crystal; symmetry; system; theory; atomic volume [Å³ per atom]; experimental value
In₂GaAlS₆; No. 146; R3 ordering, 50% unlike pairs; PBEsol; 19.7; -
VNb₃N₄; No. 166; 4 GPa; r2SCAN; 10.1; -
Sn₃CdMgSe₅; No. 8; -; PBE; 25.9; -
wurtzite MgS; No. 186; wurtzite starting geometry; PET-OMAD-S (machine-learned potential); 22.5; MgS (Fm-3m): volume 17.61 Å³/atom (diffraction)
zinc-blende GaSb; No. 216; -; LAK; 30.7; -
Ga₃AlAs₄; No. 156; +2.4% [0001] uniaxial strain; GFN1-xTB (tight binding); 23.8; -
ZrMoTe8; P422; -; PBE; 30.3; -
rock-salt ScN; Fm-3m; +3% biaxial strain in the (111) plane; PBE; 12.1; unstrained ScN (Fm-3m): volume 10.94 Å³/atom (diffraction)